Crystal; Symmetry; Case; measured; Method; Remark; Average volume per atom [Å3/atom]
B2 AuY; Pm-3m; -; volume 22.54 Å³/atom (diffraction); DFT-r2SCAN; -; 23.0
Ti3B2O; No. 15; -; -; DFT-PBEsol; -; 10.5
Ru3Ir2Co2; R-3m; -; -; DFT-PBEsol; -; 12.9
SrPb2SnTe3S; No. 6; uniaxial [100] strain of -1%; -; PET-OMAD-S (machine-learned potential); -; 32.0
tetragonal Mo5Si3; I4/mcm; at 2 GPa; Mo5Si3 (I4/mcm) at ambient pressure: volume 14.17 Å³/atom (diffraction); DFT-r2SCAN; -; 14.1
K2HgSiTe4; No. 121; uniaxial [001] strain of +1.5%; -; DFT-PBEsol; -; 32.3
YPt2Ge2; P4/nmm; -; -; DFT-r2SCAN; -; 18.4
Nb4Si4BiSb3; No. 107; -; -; DFT-PBEsol; -; 18.2
Sn4N; No. 64; -; -; DFT-PBEsol; -; 22.0
CoGa2SSe3; P1; -; -; DFT-HSE06; not the ground state; 23.5
ordered BaMg0.5Hg0.5O2; No. 10; -; -; DFT-PBEsol; -; 22.7
post-perovskite MgGeO3; Cmcm; +1% biaxial strain in the (001) plane; unstrained MgGeO3 (C2/c): volume 10.88 Å³/atom (293 K, diffraction); PET-OMAD-S (machine-learned potential); -; 9.3